non-SCC DFTB (tight binding) predicts that β-quartz silicon dioxide (under uniaxial strain of +0.5% in the [0001] direction) has a volume of 13.0 Å3/atom. As measured, unstrained SiO2 (P6222) has a volume of 13.23 Å³/atom (diffraction). PBE+U predicts that Sr₂NdMn₂O₇ in I4/mmm has a volume of 12.8 Å3/atom. vdW-DF-cx predicts that arsenolamprite (arsenic) (under uniaxial strain of +3% in the [001] direction) has a D(E) averaged from about 0.2 eV below to about 0.2 eV above E_F of 0.033 states/eV per atom, an energy relative to the unstrained structure of 1.469 meV atom⁻¹ and a stress along the uniaxial loading direction (positive for tension) of 0.738 GPa. PET-MAD-S 1.6 (machine-learned potential) predicts that NaAgGeS3 in P21 has a volume of 23.7 Å3/atom. DFT (PBE) predicts that CdHgMg₂Se₄ in Pmm2 has a bulk elastic modulus of 44 GPa. revPBE predicts that W2MoO9 in P4/mmm (remark: doubtful: it includes the strain energy of another functional's geometry) has a heat of formation of -1.90 eV atom⁻¹. AM05 gives Ga₃AlSb₄ in Cc (remark: doubtful: it includes the strain energy of another functional's geometry) a configurational energy (Pm ordering taken as zero) of -0.023 meV atom⁻¹. DFT (LDA) predicts that HfMo2Se6 in P-3m1 (remark: doubtful: it includes the strain energy of another functional's geometry) has a heat of formation of -0.69 eV atom⁻¹. HSEsol gives ScGaN₂ in P4̄m2 a calculated band gap of 3.11 eV. DFT (PBEsol) gives orthorhombic ZnGeN2 in Pna21 an electron band mass of 0.18 m₀. DFT (r2SCAN) predicts that Al in Fm-3m has a D(E) averaged from about 0.2 eV below to about 0.2 eV above E_F of 0.362 states/eV per atom and an average electron speed at the Fermi level of 15.39 10⁵ m/s. PET-OMAD-S (machine-learned potential) predicts that Sn₂SiGe₃ in P3m1 ((0001) in-plane biaxial strain of +1.5%) has an energy relative to the unstrained structure of 4.232 meV atom⁻¹ and a mean in-plane stress (negative in compression) of 1.691 GPa. non-SCC DFTB (tight binding) gives beta-Si3N4 in P63/m (+1.2% biaxial strain in the (0001) plane) (remark: without LO-TO splitting) a maximum zone-center phonon frequency (no LO-TO splitting) of 1100 cm^-1. In the lab, unstrained Si3N4 (P63/m) shows a highest zone-centre phonon of 1047 cm⁻¹ (Raman). DFT (PBE) gives a two-dimensional structure of cadmium selenide (CdSe) (remark: doubtful) an electron affinity χ of 4.17 eV. GFN1-xTB (tight binding) predicts that a two-dimensional structure of WSSe (biaxial strain ε_∥ = +1.6%) has an energy relative to the unstrained structure of 6.185 meV atom⁻¹ and an average in-plane stress (tensile positive) of 1.966 N/m. DFT (PBEsol) gives thortveitite-type scandium disilicate ((001) in-plane biaxial strain of +1%) an energy relative to the unstrained structure of 1.488 meV atom⁻¹ and a mean in-plane stress (negative in compression) of 2.292 GPa.